DFT results

- MgZn2O3 [I-4m2]: LDA calculated minimum direct energy gap 1.359 eV; vs experiment: MgZn2O3 (alloy, P63mc): band gap = 3.99 eV (film, optical transmission)
- antifluorite sodium oxide: mBJ calculated minimum direct energy gap 5.122 eV
- tetragonal calcium tungstate: HSE06@PBE calculated minimum direct energy gap 5.861 eV
- AsB2Sb [No. 115]: rSCAN calculated minimum direct energy gap 1.032 eV
- zinc-blende boron phosphide, pressurized to 12 GPa: PBE calculated minimum direct energy gap 3.499 eV; vs experiment: BP (F-43m): smallest direct gap = 4.25 eV (film, photo- and electroreflectance)
- zinc-blende AlAs [F-43m]: GW (G0W0@PBE) calculated minimum direct energy gap 2.959 eV; vs experiment: smallest direct gap = 3.02 eV (zincblende, 300 K, earlier measurement quoted from literature)
- MgCdHgS3 [P3m1]: PBE0@PBE calculated minimum direct energy gap 2.415 eV
- B2 cesium chloride: LDA calculated minimum direct energy gap 4.987 eV; vs experiment: band gap = 8.2 eV